Na2MgTl [F-43m] by r2SCAN → intermediate principal plasma energy normalized to the largest 1, total solar absorptance of a smooth, flat surface 36 %, visible light transmittance of a film 200 nm thick 0.00 %, plasmonic figure of merit −ε′/ε″ at 555 nm 0.99, optical reflectivity at a wavelength of 555 nm 72 %, reflectivity difference ΔR between polarisations at λ = 555 nm 0 points
Y3AsO7 [Cmcm], no spin by r2SCAN → heat of formation -3.2 eV/atom
Sr3Ga2O6 [I4/mmm] by r2SCAN → κL along a at 300 K (BTE, r2SCAN) 6.20 W/m·K, phonon thermal conductivity along b at 300 K from r²SCAN Boltzmann transport calculations 6.20 W/m·K, κL along c at 300 K (r2SCAN-BTE) 4.52 W/m·K, mean free path above which phonons carry half of the heat at 300 K (Boltzmann transport, r²SCAN) 17.1 nm, isotope-pure κph at T = 300 K, averaged over directions (BTE, r2SCAN) 5.65 W/m·K, four-phonon (4ph) share of scattering among the phonons responsible for heat transport at 300 K from the Peierls–Boltzmann equation in r2SCAN 7.3 %
SrZr(BO3)2 [R-3] by r2SCAN → κL along a at 300 K (BTE, r2SCAN) 5.24 W/m·K, phonon thermal conductivity along b at 300 K from r²SCAN Boltzmann transport calculations 5.24 W/m·K, κL along c at 300 K (r2SCAN-BTE) 3.50 W/m·K, mean free path above which phonons carry half of the heat at 300 K (Boltzmann transport, r²SCAN) 17.0 nm, isotope-pure κph at T = 300 K, averaged over directions (BTE, r2SCAN) 4.73 W/m·K, four-phonon (4ph) share of scattering among the phonons responsible for heat transport at 300 K from the Peierls–Boltzmann equation in r2SCAN 9.1 %
SrCoRuO5 [C2/c] by r2SCAN+U → largest atomic magnetic moment 2.71 μB, μ_0M_s 0.11 T, energy of the lowest non-ferromagnetic order relative to the ferromagnetic state -254 meV per magnetic atom
Hg5Pb [Pmmn] by r2SCAN+rVV10 → width of the hyperbolic energy window 0.00 eV, chroma 1, L* 86, a* (CIE 1976 L*a*b*) 0.00, color coordinate b* -1, smallest principal plasma frequency ħω_p 6.02 eV
4H-SiC, (21-30) face by r2SCAN → surface formation energy 3.1 J/m^2 [measured: SiC (phase not stated): mean surface energy = 2.8 J/m² (ceramic)]
Sr2TmTaO6 [Imm2] by r2SCAN → average volume per atom 14 Å³ per atom [measured: Sr2TmTaO6 (P21/c): volume = 13.90 Å³/atom (diffraction)]
LiAg3 [I4/mmm] by r2SCAN → λep⟨(ħω)²⟩ with the r²SCAN functional 82 meV², logarithmic average phonon frequency ω_log in r2SCAN 13.4 meV
beta-Ga2Se3 [Cc] by Boltzmann equation in the hybrid HSE06 → coherence (tunnelling) conductivity normalised to total κL at 300 K (HSE06 + BTE) 2.00 %, κL anisotropy (max/min) at 300 K from the HSE06 phonon BTE 1.45, HSE06 Boltzmann-transport lattice thermal conductivity κl along the poorest-conducting direction at 300 K 4.37 W/m·K, HSE06-BTE average phonon linewidth normalized by frequency at 300 K 1.00 %, HSE06 lattice thermal conductivity κ_lat at 300 K, averaged over x, y and z 5.2 W/m·K [measured: Ga2Se3 (phase not stated): thermal conductivity = 0.005 W/(cm K) (298 K, lattice part)]
Sc2AsS [R-3m] by r2SCAN → λep⟨(ħω)²⟩ with the r²SCAN functional 208 meV², logarithmic average phonon frequency ω_log in r2SCAN 23.5 meV, Jd (clean limit) 0.00 MA/cm²
Ba3In4O9 [R32] by r2SCAN+rVV10 → magnetic moment per atom 0.0 Bohr magnetons per atom